| compound | space group | case | functional | average volume per atom [A^3/atom] | observed |
|---|---|---|---|---|---|
| Heusler Rh2CuSn | #225 | +3.6% equibiaxial strain in (001) | DFT-LDA | 14.5 | unstrained Rh2CuSn (Fm-3m): volume = 14.51 Å³/atom (diffraction) |